Crystal & Space group & System & Method & Volume [Å³/atom] & experiment \\
\hline
TiRu3O8 & Immm & - & r2SCAN & 10.6 & - \\
CaZnOS (calcium zinc oxysulfide) & P6₃mc & - & r2SCAN & 17.3 & - \\
vulcanite (copper(II) telluride) & - & - & LDA & 21.2 & volume 22.45 Å³/atom (diffraction) \\
Sc₂Mg₂C & P3̄m1 & - & r2SCAN & 20.1 & - \\
Nb₈Mo₇SbO₃₂ & Fmm2 & - & HSE06 & 12.0 & - \\
Ba₃Mg₄Ag₄ & Immm & - & r2SCAN & 28.7 & - \\
perrierite-type Sr₄Ti₅Si₄O₂₂ & C2/m & - & r2SCAN+U & 12.2 & volume 12.09 Å³/atom (diffraction) \\
Ta3Be2 & P4/mbm & - & r2SCAN & 14.1 & - \\
Zr₁₂Cu₁₂O₄S & F4̄3m & NM calculation & r2SCAN & 14.8 & - \\
In₅As₃Se₃ & P31m & - & r2SCAN & 29.7 & - \\
TiMnFe₄ & F4̄3m & - & r2SCAN & 12.9 & - \\
Hf₅N₂ & C2/c & - & PBEsol & 16.1 & - \\